Computed values

Crystal  Space group  Theory  Remark  Cell volume per atom [Å³ per atom]  measured
α-cristobalite SiO2  P41212  SevenNet-l3i5 (machine-learned potential)  -  15.4  volume = 14.27 Å³/atom (diffraction)
B2 MgAu  -  vdW-DF-cx  -  17.6  volume = 17.48 Å³/atom (diffraction)
Na2TaSbO6  #14  SevenNet-0 (machine-learned potential)  -  11.9  -
rutile titania  -  DFT (PBEsol)  -  10.3  volume = 10.41 Å³/atom (diffraction)
Mg3ZnI8  P-3m1  PET-MAD-S 1.6+D3(BJ) (machine-learned potential)  -  33.2  -
SrNiO2  #63  rigid-ion Morse (force field)  doubtful: it relaxed to a cell whose proportions differ from the given one's by over 8%  14.7  volume = 14.34 Å³/atom (diffraction)
CaHgP  #189  PET-MAD-S 1.6 (machine-learned potential)  -  22.5  -
Ni4Al2BiSb  Pm  optB88-vdW  -  15.8  -
Ca3MgCl8  #12  r²SCAN+rVV10  -  26.2  -
cation-ordered wurtzite Zn3WN4  -  rev-vdW-DF2  -  12.5  -
rutile molybdenum dioxide  #136  SevenNet-0 (machine-learned potential)  -  12.2  volume = 11.02 Å³/atom (diffraction)
Cs2CdHgCl6  #225  PET-MAD-S 1.6 (machine-learned potential)  -  29.7  -
FePTe3  #12  rVV10  -  25.6  -
beta-tin(IV) nitride  -  PET-OMat-S+D3(BJ) (machine-learned potential)  -  16.8  -
PtPdGe2  #31  DFT (PBEsol)  -  16.0  -
HfZrGe2O8  I-4  DFT (PBEsol)  -  10.3  -